Simulation summary

## tetragonal MoHf2Te2 [I4/mmm, tetragonal]
r2SCAN+rVV10 results
bulk modulus: 63 GPa

## hexagonal Al3MnGd2 [P63/mmc, hexagonal]
r2SCAN results
bulk modulus: 75 GPa

## MgGaAlSiN4 [I-4]
r2SCAN results
bulk modulus: 198 GPa

## YbHg2 [P6/mmm]
PBEsol results
bulk modulus: 57 GPa

## hexagonal MoU2 [P6/mmm, hexagonal]
LDA results
bulk modulus: 209 GPa

## monoclinic Bi4Na12O11 [Cm, monoclinic]
r2SCAN+rVV10 results
bulk modulus: 43 GPa

## LuAlO3 [Ia-3]
r2SCAN results
bulk modulus: 179 GPa

## MnAl2O4 spinel [Fd-3m]
r2SCAN+U results
bulk modulus: 199 GPa
measured: bulk modulus = 200 GPa (single crystal, Brillouin scattering)

## cubic Al2PtLi [Fm-3m, cubic]
PBEsol results
bulk modulus: 134 GPa

## cubic Cs2AlReC6N6 [Fm-3m, cubic]
r2SCAN+rVV10 results
bulk modulus: 92 GPa

## hexagonal Cu2Ba2Rb3 [P-6m2, hexagonal]
r2SCAN results
bulk modulus: 7 GPa

## hexagonal NiSrH3 [P63/mmc, hexagonal]
r2SCAN results
bulk modulus: 79 GPa

## monoclinic Nb2Mg3O8 [C2/m, monoclinic]
r2SCAN results
bulk modulus: 118 GPa

## monoclinic PbTeO4 (lead tellurate) [P21/c, monoclinic]
r2SCAN results
bulk modulus: 73 GPa

## tetragonal In4ZnAg [I422, tetragonal]
r2SCAN results
bulk modulus: 55 GPa

## triclinic Cu3ThLaBaSb4 [P1, triclinic]
r2SCAN+rVV10 results
bulk modulus: 73 GPa

## cubic ordered Hf0.75Ti0.25NiGe [P-43m, cubic]
r2SCAN results
bulk modulus: 157 GPa

## Li2Ti2NiPdIn2 [P-4m2]
r2SCAN results
bulk modulus: 115 GPa

## NaAcO2 [P21/c]
r2SCAN+rVV10 results
bulk modulus: 94 GPa

## hexagonal W3B5 [P-62m, hexagonal]
r2SCAN results
bulk modulus: 345 GPa

## tetragonal ordered Ga0.5Al0.5Sb [P-4m2, tetragonal]
r2SCAN results
bulk modulus: 55 GPa

## CuSeO3 [Pbca]
r2SCAN+U results
bulk modulus: 64 GPa

## triclinic Mo2Er2O7 [P1, triclinic]
r2SCAN+U results
bulk modulus: 161 GPa

## rhombohedral RuFe3S8 [R-3, rhombohedral]
r2SCAN+rVV10 results
bulk modulus: 166 GPa